* ZrO2 (space group P42/nmc): r2SCAN+D3 electronic contribution to the dielectric constant 5.09; vs experiment: electronic permittivity = 4.9 (tetragonal, orientation average)
* Ba₃V₄O₁₃ (space group C2/c): GGA-PBEsol electronic contribution to the dielectric constant 3.58
* gray selenium: r2SCAN+rVV10 electronic contribution to the dielectric constant 10.8; vs experiment: electronic permittivity = 11.6 (gray (trigonal), along c, high frequency)
* spinel ZnGa2O4 (space group Fd-3m): RPBE electronic contribution to the dielectric constant 4.32; vs experiment: electronic permittivity = 3.78 (single crystal, infrared ellipsometry)
* wurtzite cadmium sulfide (space group P6₃mc): revPBE+D3 electronic contribution to the dielectric constant 5.82; vs experiment: electronic permittivity = 5.24
* tetragonal spinel lithium zinc niobate: BLYP electronic contribution to the dielectric constant 4.45
* green phase Er211: revPBE+D3 electronic contribution to the dielectric constant 6.35
* MgTe2O5 (space group Pbcn): PBE+D3 electronic contribution to the dielectric constant 4.63